formula; symmetry; system; experiment; method; remark; result
Ruddlesden–Popper Li2SrTa2O7; I4/mmm, no. 139; -; a = 3.95, c = 18.2 Å (diffraction); DFT-PBE; -; "lattice constant a 3.978 Å; lattice constant c 18.49 Å; density 6.529 g/cm³; mean distance to the nearest neighbour 2.051 Å; shortest distance from O to its first shell of neighbours 1.895 Å; longest distance from O to its first shell of neighbours 2.115 Å"
trigonal Al3B5N8; P3m1, no. 156; -; -; r2SCAN+D3(BJ)+SOC; doubtful: it includes the strain energy of another functional's geometry; energy of formation -0.63 eV per atom
rock-salt lithium chloride; Fm-3m, no. 225; (111) in-plane biaxial strain of +2%; unstrained LiCl (NaCl structure, Fm-3m): band gap 9.4 eV; DFT (LDA); -; calculated smallest direct gap 6.266 eV
cubic zinc sulphide; -; -; band gap 3.8 eV (sphalerite, p-type); PBE+D3; -; calculated band gap 2.43 eV
monoclinic TaNb2VO10; Pm, no. 6; uniaxial strain ε = -1.5% along [100]; -; DFT-PBEsol; -; volume 13.2 Å³ per atom
tetragonal MnIrGa2; P4/mmm, no. 123; uniaxial strain ε = +1% along [100]; -; DFT-PBEsol; -; volume 13.4 Å³ per atom
c-boron phosphide; -; -; formation enthalpy -27.6 kcal/mol (cubic, 298 K); DFT-PBE; -; energy of formation -0.43 eV per atom
rhombohedral VCr3Si4; R3, no. 146; (0001) in-plane biaxial strain of +1.6%; -; DFT-r2SCAN; -; density of states within about 0.2 eV of the Fermi level 0.842 states/eV per atom
tetragonal CeFeCoGe2; I-4m2, no. 119; -; -; DFT-PBEsol; -; "lattice constant a 3.993 Å; lattice constant c 9.868 Å; density 8.448 g/cm³; mean distance to the nearest neighbour 2.472 Å"
MgCdZn2S4; P3m1; -0.5% biaxial strain in the (0001) plane; -; DFT-PBEsol; -; "lowest optical phonon at the zone centre (negative if imaginary) 37.95 cm⁻¹; mean electronic relative permittivity 5.536; long-wavelength refractive index (mean over directions) 2.353"
MnCdO2; P4/mmm; -; -; DFT (LDA); not the ground state; net moment 1.24 μB per atom
monoclinic ordered SnS1.5Se0.5; Cm, no. 8; (100) in-plane biaxial strain of -1.5%; -; PBE+D3(BJ); -; calculated smallest direct gap 1.121 eV
tetragonal CdSnO2; P4/nmm, no. 129; pressure: 1 GPa; -; rVV10; -; "lattice constant a 4.077 Å; lattice constant c 7.976 Å; density 6.592 g/cm³; mean distance to the nearest neighbour 2.250 Å; shortest distance from O to its first shell of neighbours 2.231 Å; longest distance from O to its first shell of neighbours 2.308 Å"
MnFe4Ni11; Cm; +2.4% biaxial strain in the (010) plane; -; DFT-PBE; -; "density of states within about 0.4 eV of the Fermi level 1.014 states/eV per atom; spin polarisation near the Fermi level -49.31 %; largest spin moment on one atom 3.120 μB; energy relative to the unstrained cell 7.593 meV/atom; mean in-plane stress, positive in tension 4.138 GPa"
hexagonal HfMoN2; P-6m2, no. 187; -; -; DFT-PBEsol; -; volume 10.6 Å³ per atom
tetragonal SrN2 (strontium diazenide); I4/mmm, no. 139; at the lattice parameters of CaN2; -; rev-vdW-DF2; without LO-TO splitting; top optical phonon 1596 cm⁻¹
trigonal In2HfNbSi2; P-3m1, no. 164; -; -; DFT-PBE; -; "density 8.271 g/cm³; mean distance to the nearest neighbour 2.761 Å; lattice constant a 4.792 Å; lattice constant c 5.625 Å; mean distance from the Nb site to its 14 nearest neighbours 3.047 Å"
orthorhombic BiPd; Cmc21, no. 36; (100) in-plane biaxial strain of +0.8%; unstrained BiPd (Cmc21): volume 20.90 Å³/atom (diffraction); SevenNet-l3i5 (machine-learned potential); -; volume 22.1 Å³ per atom
SnGeBi4Te8; -; ultrathin sheet, uniaxially strained in-plane by +2%, normal to a shortest lattice vector, remaining dimensions unchanged; -; HSEsol; -; calculated smallest direct gap 0.628 eV
rhombohedral KRbCd2O3; R-3m, no. 166; pressure: 2 GPa; -; DFT-HSE06; -; calculated smallest direct gap 0.378 eV
monoclinic NiPdSi2; P21, no. 4; pressure: 12 GPa; -; PET-OMat-S (machine-learned potential); -; volume 12.2 Å³ per atom
MgZnSe2; R3m; -; -; DFT-PBEsol; -; elastic Debye temperature 250.7 K
cubic Co2Sb2O7; Fd-3m, no. 227; -; -; PBE+U; -; volume 11.9 Å³ per atom
tetragonal Bi2CoAlO6; P4/mmm, no. 123; -; -; DFT-PBE; -; volume 10.9 Å³ per atom
Ni; Fm-3m; -; C12 150 GPa (fcc, single crystal), C44 122 GPa (single crystal, 298 K, zero magnetic field), ordered moment 0.6 μB (fcc, for Ni, 0 K, neutron diffraction), Poisson's ratio 0.31 (polycrystal, 295 K), longitudinal speed of sound 5.6 km/s (approximate), transverse speed of sound 2960 m/s (from measured elastic properties); optB86b-vdW; -; "elastic constant C12 171.7 GPa; elastic constant C44 134.6 GPa; largest spin moment on one atom 0.614 μB; Poisson's ratio (Hill average) 0.301; longitudinal speed of sound in a polycrystal 6.094 km/s; transverse speed of sound in a polycrystal 3.253 km/s"
spinel MgRh2O4; -; uniaxial strain ε = -1% along [001]; -; DFT-PBE; -; calculated band gap 1.08 eV
hexagonal ordered W0.5Mo0.5S2; P-6m2, no. 187; -; W0.5Mo0.5S2 (alloy, P63/mmc): band gap 1.4 eV (photoluminescence at ambient conditions); GW (G0W0@LDA); -; calculated band gap 1.28 eV
cubic Co3ZnC; Pm-3m, no. 221; -; -; SevenNet-0 (machine-learned potential); -; "shear modulus (Hill average) 77.89 GPa; Young's modulus (Hill average) 207.4 GPa; elastic constant C11 325.4 GPa; elastic constant C12 145.6 GPa; elastic constant C44 70.75 GPa; Poisson's ratio (Hill average) 0.332"
rutile germania; -; uniaxial strain ε = +0.8% along [100]; -; DFT-PBEsol; -; mean electron mass 0.21 electron masses
trigonal In3GaTe2Se2; P3m1, no. 156; (0001) in-plane biaxial strain of +0.5%; -; PBE+D3(BJ); -; volume 31.3 Å³ per atom
orthorhombic Co2Ge (dicobalt germanide); Pnma, no. 62; uniaxial strain ε = -2.25% along [100]; -; DFT (LDA); -; net moment 0.46 μB per atom
In3Ga4N7; R3m; -; -; PET-OMAD-S (machine-learned potential); -; elastic constant C44 57.51 GPa